Cu1 Ge1 In2 O6 (P-6m2, no. 187) / r2SCAN / cell volume per atom: 11.7 A^3/atom
Se1 Sn1 Te1 Zn1 (R3m, no. 160) / LDA / mean density of states in a window of roughly ±0.2 eV centred on EF: 0.096 states/eV per atom
Mo3WSe8, sheet / HSEsol / CBM depth below vacuum: 5.39 eV
spinel iron thiochromite (Fd-3m, no. 227) / PBEsol / largest local magnetic moment (spin contribution): 3.015 μB [experiment: ordered moment = 4.2 μB (for Fe, at 4.2 K, by neutron diffraction, on a powder)]
Ga1 In2 N1 Sb2 (P3m1, no. 156) / HSE06 / calculated bandgap: 0.00 eV
Ga2 S1 Te1 (R-3m, no. 166), (10-10)-plane biaxial strain: +0.5% / LDA / cell volume per atom: 20.9 A^3/atom
cesium trichlorogermanate (Pm-3m, no. 221), at the lattice parameters of CsGeBr3 / AM05 / CBM effective mass: 0.24 mₑ
Bi1 Cu1 Li1 Rh1 (F-43m, no. 216) / PET-OMAD-S (machine-learned potential) / cell volume per atom: 15.6 A^3/atom
2H-gallium monophosphide / HSE06@PBE / calculated bandgap: 2.14 eV [experiment: GaP (P63mc): band gap = 2.19 eV (nanostructure, film, 10 K, photoluminescence excitation)]
manganese aluminium boride MAB phase / PBEsol / E_f: -0.51 eV per atom
Mn1 Nb1 O6 Ta1 (P42nm, no. 102) / PBEsol / E_f: -2.55 eV per atom
Co4 Fe5 Ni1 (P4/mmm, no. 123), (001)-plane biaxial strain: -1% / EAM (force field) / strain energy per atom: 0.788 meV atom⁻¹ / avg. in-plane stress (+ = tension): -1.066 GPa
Ag5 Cu1 Sn2 (Pmm2, no. 25), -1.5% axial strain in the [100] direction / PBE / mean density of states in a window of roughly ±0.2 eV centred on EF: 0.290 states/eV per atom / strain energy per atom: 0.895 meV atom⁻¹ / uniaxial stress (tension positive): -0.955 GPa
Cd2 Se1 Te1 (P3m1, no. 156), (0001)-plane biaxial strain: +2.25% / HSE06@PBE / calculated bandgap: 0.86 eV
Co1 P1 Re1 (Pnma, no. 62), shear strain of +3.38% between the [010] and [100] directions / PBEsol / mean density of states in a window of roughly ±0.4 eV centred on EF: 0.803 states/eV per atom
hafnium disilicide (Fm-3m, no. 225) / PBEsol / cell volume per atom: 19.7 A^3/atom [experiment: HfSi2 (Cmcm): volume = 16.23 Å³/atom (diffraction)]
Ba1 Hf1 O6 Sr1 Ti1 (P4/mmm, no. 123), at the lattice parameters of SrBaHfZrO6 / r2SCAN / CBM effective mass: 0.77 mₑ
Ag1 O4 P1 Rb2 (P21/m, no. 11), at 3 gigapascals / PBEsol / maximum distance from P to its first-shell neighbors: 1.565 Å / relative volume change: -5.482 %
LaScFe4 (F-43m), +3% uniaxial strain along [001], other dimensions held / PBEsol (remark: doubtful) / strain energy per atom: 5.027 meV atom⁻¹
Al1 As1 Au1 I1 (R3m, no. 160) / HSE06 / calculated bandgap: 1.75 eV
Co1 Hf1 Mn1 (Imma, no. 74) / PBEsol (remark: not the ground state) / cell volume per atom: 13.3 A^3/atom
Ga2AlN3 (Cm) / PBEsol / harmonic mean of the directional hole effective masses: 0.521 mₑ
AgAuSe (Cmme) / rev-vdW-DF2 / harmonic mean of the directional hole effective masses: 0.619 mₑ
Au1 Cs2 Cu1 O2 (C2/m, no. 12) / PBEsol (remark: without LO-TO splitting) / top zone-centre optical mode: 604 cm⁻¹
Zn2SSe (P3m1), +1% uniaxial strain along [11-20] / SevenNet-0 (machine-learned potential) / strain energy per atom: 0.470 meV atom⁻¹ / uniaxial stress (tension positive): 0.685 GPa
Au3Cd (Pm-3m) / PBE (remark: doubtful) / average Fermi velocity: 11.29 10⁵ m/s
SnSiO4 (C2), -2.4% biaxial strain in the (010) plane / PBE / strain energy per atom: 4.553 meV atom⁻¹ / avg. in-plane stress (+ = tension): -1.378 GPa
ditantalum pentoxide (Pmmn, no. 59) / PET-OMat-S (machine-learned potential) / cell volume per atom: 14.1 A^3/atom [experiment: Ta2O5 (Pmmm): volume = 12.73 Å³/atom (diffraction)]
Pd2Ni2GeSi3 (Pm) / vdW-DF-cx (remark: doubtful: it includes the strain energy of another functional's geometry) / E_f: -0.49 eV per atom
Hg1 Mg1 O10 (C2/m, no. 12) / PBE / E_f: 0.34 eV per atom
O2 Sn1 Zn1 (P4mm, no. 99), at 1.5 gigapascals / HSE06@PBE / calculated bandgap: 2.01 eV
Fe2N3 (P-3m1) / PBEsol / mass density: 6.345 g/cm3 / average distance from each atom to its closest neighbor: 1.702 Å / unit-cell parameter a: 2.737 Å / length of lattice vector c: 6.200 Å / mean distance d_avg of the 6 nearest atoms from the Fe site: 2.007 Å